CuSrC (P-1, triclinic) was studied in r²SCAN, where its V/N equals 19 Å³ per atom. Within r²SCAN, NiIr6Ge14 (Im-3m) is found to have a V/N of 16 Å³ per atom. Within r2SCAN+rVV10, In2PtGeS5 (P4/mmm, tetragonal) is found to have a net magnetization of 0.0 μB/atom. Na2Se2O7 (Fdd2, orthorhombic) was studied in GW (G0W0@r2SCAN), where its calculated band gap equals 7.2 eV. Rh4Co3FeSi4 (Pm, monoclinic) was studied in GGA-PBEsol (remark: the magnetic order is undecided), where its net magnetization equals 0.0 μB/atom. Within r2SCAN+U+rVV10, TiSnO2 (P2/m) is found to have a net magnetization of 0.0 μB/atom. Within r²SCAN, Y3GaO6 (P21/m) is found to have a net magnetization of 0.0 μB/atom. Ti7B3 (C2/m, monoclinic) was studied in r²SCAN (remark: the magnetic order is undecided), where its maximum local magnetic moment equals 0.22 μB, its magnetisation μ0M equals 0.00 T, its absolute spin polarisation at the Fermi level equals 0.00 % and its energetic preference for ferromagnetism over the lowest-lying alternative ordering equals -1 meV per magnetic atom. Within r2SCAN+U, NiTeO3 (Pnma) is found to have a density of 6.63 g/cc and an E_compound − E_competing phases of 44 meV per atom. Mn4B (Pm-3m, cubic) was studied in r²SCAN, where its net magnetization equals 1.0 μB/atom. Within r²SCAN, TiV4W3 (P-4m2) is found to have an enthalpy of formation of 0.0 eV atom⁻¹. Within r²SCAN, the (1 0 0) AlFeMn2Ti2 surface (Cmcm, orthorhombic) is found to have a WF of 3.9 eV. Within r2SCAN+U+rVV10, CuSiO3 (Pmma, orthorhombic) is found to have a calculated band gap of 2.5 eV. Measurements on CuSiO3 (dehydrated dioptase, R-3) find a band gap of 3.52 eV (powder, 300 K, UV-VIS reflectance). Within r²SCAN, AlFeCr (P3m1, trigonal) is found to have a density of 5.86 g/cc, an E_compound − E_competing phases of 160 meV per atom, an atomization energy per atom of 3.95 eV atom⁻¹ and a DOS at EF of 0.62 per eV per atom. Within r²SCAN, the (1 0 0) BeV2P surface (P21/m, monoclinic) is found to have a WF of 4.6 eV. Within r²SCAN, Au2CoFe (P4mm, tetragonal) is found to have an enthalpy of formation of -0.1 eV atom⁻¹. KLiO2 (Pmmn) was studied in r²SCAN, where its density equals 2.36 g/cc, its E_compound − E_competing phases equals 112 meV per atom and its atomization energy per atom equals 3.31 eV atom⁻¹. Within r²SCAN, Sr4CuO5 (P2/m) is found to have a net magnetization of 0.0 μB/atom. Within r²SCAN, the (01-12) AlGaCr2V2 surface (P3m1, trigonal) is found to have a surface energy σ of 2.0 J/m2. Within r²SCAN, the (0 0 1) Ti3AlYCa3O12 surface (P1, triclinic) is found to have a surface energy σ of 1.4 J/m2. Mn3ScP3 (P-31m, trigonal) was studied in r2SCAN+rVV10, where its density equals 3.97 g/cc, its E_compound − E_competing phases equals 102 meV per atom and its atomization energy per atom equals 4.41 eV atom⁻¹. Within r2SCAN+U, FeKO2 (Cc, monoclinic) is found to have a shear modulus G of 24 GPa and a Young's modulus E of 64 GPa. Within r2SCAN+rVV10, ZrCuSbO5 (R3m, rhombohedral) (remark: the magnetic order is undecided) is found to have a maximum local magnetic moment of 0.23 μB, a magnetisation μ0M of 0.04 T, an absolute spin polarisation at the Fermi level of 16 % and an energetic preference for ferromagnetism over the lowest-lying alternative ordering of 0.0 meV per magnetic atom. V5O6 (C2/m) (element: Li) was studied in derived from the filling of voids (a learned potential's choice of filling), where its Li insertion capacity equals 75 mAh/g. Within r²SCAN, TaZn2Y2N5 (Cm, monoclinic) is found to have an enthalpy of formation of -1.1 eV atom⁻¹. Within r2SCAN+U+rVV10, Mn2Sr4NCl9 (P-421m, tetragonal) is found to have a calculated smallest direct gap of 1.23 eV. Within r2SCAN+U, HTB-FeF3 (Cmcm) is found to have a calculated band gap of 3.8 eV. Within r²SCAN, MnNiN2 (R-3m, rhombohedral) (remark: the magnetic order is undecided) is found to have a net magnetization of 0.3 μB/atom. MgGeO4H2 (P21, monoclinic) was studied in r2SCAN+rVV10, where its shear modulus G equals 110 GPa and its Young's modulus E equals 266 GPa. Within r²SCAN, Ga2ZnS4 (Imma, orthorhombic) is found to have a density of 4.24 g/cc, an E_compound − E_competing phases of 161 meV per atom and an atomization energy per atom of 3.44 eV atom⁻¹. Experimentally, Ga2ZnS4 (defect chalcopyrite or defect stannite) has a density of 3.7 g/cm³ (298 K). Sr2ScO3 (Immm) was studied in r²SCAN, where its calculated band gap equals 0.0 eV. TaCu4O4 (P21/c, monoclinic) was studied in r²SCAN, where its density equals 7.31 g/cc, its E_compound − E_competing phases equals 147 meV per atom and its atomization energy per atom equals 5.19 eV atom⁻¹.